Simulation summary

formula & space group & system & functional & remark & result & lab value \\
\hline
In$_{2}$Ga$_{2}$AlAs$_{5}$ & R3m & - & PET-OMAD-S (machine-learned potential) & without LO-TO splitting & highest phonon wavenumber at q = 0 (without LO–TO splitting) 354 cm-1 & - \\
chromium diarsenide (CrAs$_{2}$) & C2/m & uniaxial [001] strain of +1.5% & r²SCAN & - & a 8.863 Å; lattice parameter b 3.186 Å; lattice parameter c 7.509 Å; volumetric mass density 7.336 g/cm³; mean nearest-neighbour distance 2.459 Å; shortest bond length from Cr to its first coordination sphere 2.448 Å & - \\
cotunnite-type lead bromide & - & at p = 2 GPa & PET-OMAD-S (machine-learned potential) & - & incompressibility 35 GPa & - \\
TaPd$_{6}$In & P4/mmm & - & PET-OMat-S (machine-learned potential) & - & cell volume per atom 16.0 Å³ per atom & - \\
ZrTi2PdO & I4/mcm & - & r²SCAN & - & intrinsic resistivity at 300 K 64.8 μΩ-cm & - \\
CsCl-type rhodium aluminide & - & uniaxial [110] strain of +2% & GGA-PBEsol & - & cell volume per atom 13.3 Å³ per atom & - \\
Ti$_{2}$In$_{2}$N & R-3m & - & OFR2 & - & cell volume per atom 16.2 Å³ per atom & - \\
ThOsH6 & R-3m & - & r2SCAN+SOC & - & calculated bandgap energy 2.32 eV & - \\
PbTi$_{2}$SnO$_{6}$ & Amm2 & - & GGA-PBEsol & - & cell volume per atom 13.0 Å³ per atom & - \\
TaVO5 & P-1 & - & HSE & - & average distance from V to its 6 nearest neighbors 1.906 Å & - \\
CsK$_{2}$BiO$_{4}$ & I-42m & at p = 5 GPa & r²SCAN & - & min. optical phonon freq. at Γ (imag. as negative) 74.60 cm-1; average high-frequency dielectric constant 3.117; n$_{avg}$ (long-wavelength limit, mean over directions) 1.765; double refraction (n$_{e}$ − n$_{o}$) -0.030 & - \\
Cs$_{2}$K$_{2}$ZnP$_{2}$ & R-3m & - & DFT-LDA & - & cell volume per atom 35.0 Å³ per atom & - \\
Sr$_{2}$PtCo$_{3}$ & R-3m & - & r²SCAN & - & cell volume per atom 18.3 Å³ per atom & - \\
Pd$_{5}$ZnAs & P4/mmm & - & vdW-DF3-opt1 & - & DOS near E$_{F}$ (about ±0.2 eV) 0.416 states/eV per atom & - \\
wolframite-type magnesium molybdate & P2/c & - & MACE-MPA-0 (machine-learned potential) & - & cell volume per atom 11.4 Å³ per atom & MgMoO4 (C2/m): volume = 13.23 Å³/atom (293 K, diffraction) \\
ordered CuTe$_{0.5}$S$_{0.5}$ & Cmc2$_{1}$ & - & PET-OMAD-S (machine-learned potential) & - & cell volume per atom 19.8 Å³ per atom & - \\